Calculated properties

| compound | space group | system | method | remark | result | measured |
|---|---|---|---|---|---|---|
| SnMnN2 | No. 12 | (010) biaxial strain, ε = +0.8% | PBE | - | DOS near EF (about ±0.4 eV) 0.092 states/eV per atom; max. atomic spin moment ms 4.290 Bohr magnetons; E(ε) − E(0) 1.409 meV per atom; ⟨σ∥⟩ (tension positive) 2.549 GPa | - |
| AlInPAs | No. 160 | - | revPBE+D3 | - | calculated Eg^dir 0.834 eV | - |
| aluminum niobate (AlNbO4) | No. 115 | under an applied pressure of 20 GPa | GLLB-SC | - | harmonic average of the effective mass of holes over crystal directions 1.382 m₀ | - |
| titanium dioxide (TiO2) | No. 137 | using the ZrO2 cell parameters | r2SCAN | - | calculated energy gap 2.05 eV | unstrained TiO2 (phase not stated): band gap 3.0 eV (298 K) |
| HgZnSSe | R3m | - | PBE | - | lowest Γ-point phonon frequency excluding acoustic modes (imaginary reported as negative) 35.97 cm^-1 | - |
| Co3Cu | No. 166 | - | PET-OMat-S (machine-learned potential) | - | C44 67.66 GPa; polycrystalline Poisson's ratio ν (Hill average) 0.301; longitudinal sound velocity vl (polycrystalline) 5.617 km s⁻¹; speed of sound (shear waves, polycrystal) 2.999 km s⁻¹; Debye temperature from elastic constants 447.2 K | - |
| Mg6SeTe5 | No. 65 | (001) biaxial strain, ε∥ = +2.4%, ε⊥ = 0 | MACE-MPA-0 (machine-learned potential) | - | E(ε) − E(0) 8.042 meV per atom; ⟨σ∥⟩ (tension positive) 1.923 GPa | - |
| CoInO2 | No. 92 | - | PBE+U | - | a-axis length 5.888 Å; cell parameter along the c axis 7.121 Å | - |
| 2H-PbI2 | P-3m1 | -1.5% biaxial strain in the (0001) plane | PBE+D3(BJ) | - | a-axis length 4.490 Å; cell parameter along the c axis 7.076 Å; volumetric mass density 6.195 g cm⁻³; average nearest-neighbor distance 3.230 Å; shortest bond length from Pb to its first coordination sphere 3.230 Å; distance from Pb to its farthest first-shell neighbor 3.230 Å | unstrained PbI2 (CdI2 type (C6), P-3m1): a = 4.59 Å; unstrained PbI2 (hexagonal, layered, P-3m1): density 6.2 g/cm³ |
| ordered Ge0.75Si0.25 | No. 160 | (0001) biaxial strain, ε = -0.75% | LDA | - | V/N 20.9 Å³/atom | - |
| L10 FePd | No. 123 | - | r2SCAN | - | DOS near EF (about ±0.2 eV) 0.573 states/eV per atom; average band velocity magnitude at EF 5.667 10⁵ m/s; DOS spin polarization near EF -54.98 %; max. atomic spin moment ms 3.144 Bohr magnetons | ordered moment 3.01 μB (for Fe, extrapolated from room temperature to 0 K, by neutron diffraction) |
| Ti3WSi4 | No. 25 | uniaxial strain ε = -1% along [001] | PBEsol | - | calculated energy gap 0.00 eV | - |
| MoSSe | No. 187 | (0001) biaxial strain, ε = -2% | MACE-MPA-0+D3(BJ) (machine-learned potential) | - | V/N 18.4 Å³/atom | - |
| YKS2 | No. 166 | under an applied pressure of 1 GPa | PBE | - | volume change -2.161 % | - |
| tungsten trioxide (WO3) | No. 63 | uniaxial strain ε = -3% along [100] | r2SCAN | - | lowest Γ-point phonon frequency excluding acoustic modes (imaginary reported as negative) -79.65 cm^-1 | - |
| OsTl2Br6 | No. 225 | using the K2OsBr6 cell parameters | MACE-MPA-0 (machine-learned potential) | without LO-TO splitting | top zone-centre optical mode 204 cm^-1 | - |
| Pb3SiS8 | No. 166 | (0001) biaxial strain, ε∥ = +1.6%, ε⊥ = 0 | LDA | - | average nearest-neighbor distance 2.462 Å; shortest bond length from Pb to its first coordination sphere 2.682 Å; distance from Pb to its farthest first-shell neighbor 2.687 Å | - |
| VMnLiO4 | No. 63 | - | r2SCAN | - | magnetic moment 0.00 μ_B/atom | - |
| rock-salt aluminum antimonide | - | - | TPSS | - | ΔEf 0.06 eV atom⁻¹ | AlSb (zincblende, F-43m): formation enthalpy -50.2 kJ/mol, or -0.26 eV/atom (300 K) |
| Sn2SiC | No. 160 | - | LDA | - | DOS near EF (about ±0.2 eV) 0.389 states/eV per atom; average band velocity magnitude at EF 7.601 10⁵ m/s | - |
| Ga2InBiO6 | No. 146 | - | MACE-MPA-0+D3(BJ) (machine-learned potential) | - | ΔEf -1.81 eV atom⁻¹ | - |
| AlGa2As2P | No. 119 | - | PBE | - | C13 47.38 GPa; C33 109.0 GPa; C44 54.47 GPa; polycrystalline Poisson's ratio ν (Hill average) 0.236; empirically predicted hardness HV 6.558 GPa; longitudinal sound velocity vl (polycrystalline) 5.447 km s⁻¹ | - |
| CaH2O2 | No. 164 | (0001) biaxial strain, ε∥ = +1.5%, ε⊥ = 0 | rSCAN | - | average electron effective mass 0.49 m₀ | - |
| HfSr2GeO6 | No. 225 | - | r2SCAN | - | V/N 12.3 Å³/atom | - |